Relaxed structures from a DFT study of diamond (Fd-3m) with Sb on 1.56% of the C sites (2.8×10²¹ cm⁻³); periodic array of neutral dopants, at the undoped r2SCAN lattice

They can include metastable forms, forms that only their symmetry keeps from distorting, and reference structures, such as a clean host or a free molecule. Many lattices were held, and may come from another functional.

A doped cell (63 C and 1 Sb atoms), relaxed in r2SCAN on the undoped crystal's lattice:
64
Lattice="7.1195 0 0 0 7.1195 0 0 0 7.1195" pbc="T T T"
C 0.422 0.5 0.5
C 3.996 0.451 0.451
C 2.231 2.216 0.451
C 5.779 2.234 0.451
C 0.468 3.949 0.5
C 4.014 3.999 0.451
C 2.28 5.762 0.5
C 5.729 5.807 0.5
C 3.113 1.334 1.334
C 4.896 3.116 1.334
C 6.675 4.895 1.345
C 1.335 6.674 1.345
C 6.676 1.366 1.366
C 1.334 3.084 1.366
C 3.146 4.896 1.366
C 4.864 6.673 1.366
C 2.231 0.451 2.216
C 5.779 0.451 2.234
C 0.445 2.225 2.225
C 4.005 2.225 2.225
C 2.231 3.999 2.234
C 5.779 3.999 2.216
C 0.445 5.785 2.225
C 4.005 5.785 2.225
C 4.896 1.334 3.116
C 1.334 1.366 3.084
C 3.113 3.116 3.116
C 6.676 3.084 3.084
C 1.335 4.895 3.104
C 4.864 4.896 3.084
C 3.146 6.673 3.084
C 6.675 6.674 3.104
C 0.468 0.5 3.949
C 0.422 3.949 3.949
C 2.28 5.807 3.949
C 5.729 5.762 3.949
C 4.014 0.451 3.999
C 2.231 2.234 3.999
C 5.779 2.216 3.999
C 3.996 3.999 3.999
C 6.483 4.704 4.704
C 1.526 6.866 4.704
C 6.675 1.345 4.895
C 3.146 1.366 4.896
C 1.335 3.104 4.895
C 4.864 3.084 4.896
C 3.125 4.895 4.895
C 4.884 6.674 4.895
C 2.28 0.5 5.762
C 5.729 0.5 5.807
C 0.445 2.225 5.785
C 4.005 2.225 5.785
C 2.28 3.949 5.807
C 5.729 3.949 5.762
Sb 0.445 5.785 5.785
C 4.005 5.785 5.785
C 1.335 1.345 6.674
C 4.864 1.366 6.673
C 3.146 3.084 6.673
C 6.675 3.104 6.674
C 4.884 4.895 6.674
C 3.125 6.674 6.674
C 1.526 4.704 6.866
C 6.483 6.866 6.866
